First-principles data

ordered Sn0.125Si0.375Ge0.5 (space group P-4m2) by optB88-vdW → calculated bandgap energy 0.4 eV
MoZrV2Si4 (space group Pmm2) by TPSS → D(E) averaged from about 0.2 eV below to about 0.2 eV above EF 0.636 states/eV per atom
fluorite-type Al2Cu (space group Fm-3m), +1.5% biaxial strain in the (001) plane by DFT-PBEsol → cell volume per atom 16 A^3/atom [expt.: unstrained Al2Cu (I4/mcm): volume = 14.96 Å³/atom (diffraction)]
CrTiHfN3 (space group P3m1) by LAK → D(E) averaged from about 0.2 eV below to about 0.2 eV above EF 0.323 states/eV per atom, near-EF spin polarization -8.58 %, max. atomic spin moment ms 2.503 μB
PtNi3Al4 (space group Pm) by AM05 → D(E) averaged from about 0.2 eV below to about 0.2 eV above EF 0.351 states/eV per atom
ordered PbGe2.5Si2.5 (space group P3m1), (0001) in-plane biaxial strain of -1.6% by DFT (r2SCAN) → cell volume per atom 24 A^3/atom
KGaCuAs2 (space group P-4m2) by DFT (LDA) → formation enthalpy -0.2 eV atom⁻¹
beta-Ti by TPSS (remark: doubtful: it includes the strain energy of another functional's geometry) → energy with respect to the hexagonal close-packed structure 109.9 meV per atom
W3MoSe4Te4 (space group Cm), (100) in-plane biaxial strain of +1.6% by rSCAN → calculated smallest direct gap 0.805 eV
Pb2ZrGeO6 (space group Amm2), (100) in-plane biaxial strain of -3.6% by DFT (r2SCAN) → lowest ω_opt(Γ) (< 0 if imaginary) 31.61 cm-1, relative permittivity εr (electronic contribution, averaged over directions) 5.462, orientationally averaged refractive index in the long-wavelength limit 2.337
V2O5 (space group Pmm2) by DFT-PBEsol → cell volume per atom 10 A^3/atom [expt.: V2O5 (Pmmn): volume = 12.91 Å³/atom (diffraction)]
PdLi3 (space group Pm-3m) by DFT-PBEsol (remark: doubtful) → mean Fermi velocity ⟨vF⟩ 7.517 10⁵ m/s
Mn2IrPd (space group C2/m), (001) in-plane biaxial strain of +1% by DFT-PBEsol → calculated bandgap energy 0.0 eV
GeBiSbSe4 (space group I-4m2) by DFT-PBE → formation enthalpy -0.2 eV atom⁻¹
Mg3PAs (space group Cmme), (100) in-plane biaxial strain of -1% by DFT-PBE → E_strained − E_unstrained 1.752 meV per atom, mean in-plane stress (negative in compression) -1.236 GPa
RuCo2PdSi8 (space group Pmmm) by MACE-MPA-0 (machine-learned potential) → cell volume per atom 14 A^3/atom
InAlPAs (space group P3m1) by DFT-PBEsol → unit-cell edge length a 4.079 Å, c lattice constant 6.695 Å, crystal density 4.265 g/cm3, mean nearest-neighbour distance 2.436 Å, shortest In–X distance (X in the first shell) 2.523 Å, longest In bond length in the first coordination shell 2.633 Å
ordered Si0.5Ge0.375Sn0.125 (space group Pm), (001) in-plane biaxial strain of -2% by PET-OMat-S (machine-learned potential) → cell volume per atom 23 A^3/atom
La2LuAlO6 (space group R-3), (0001) in-plane biaxial strain of -0.75% by DFT-PBE → strain perpendicular to the (0001) plane 0.574 %
Ru5Rh (space group P-6m2) by MACE-MPA-0 (machine-learned potential) → cell volume per atom 14 A^3/atom
AlBiFe2O6 (space group R3), +3% uniaxial strain along [0001], other dimensions held by DFT-PBEsol → mean nearest-neighbour distance 1.972 Å, shortest O–X distance (X in the first shell) 1.919 Å, longest O bond length in the first coordination shell 2.139 Å
SnS (space group P63/mmc) by RPBE → D(E) averaged from about 0.2 eV below to about 0.2 eV above EF 0.078 states/eV per atom
PbZrO2Se (space group P4/mmm), in the BaZrO2Se lattice by hybrid DFT (HSE06) → calculated bandgap energy 1.7 eV
BiF3 (space group P6_3/mmc) by DFT (LDA) (remark: doubtful: it includes the strain energy of another functional's geometry) → relative energy vs. the Pnma polymorph 20.68 meV per atom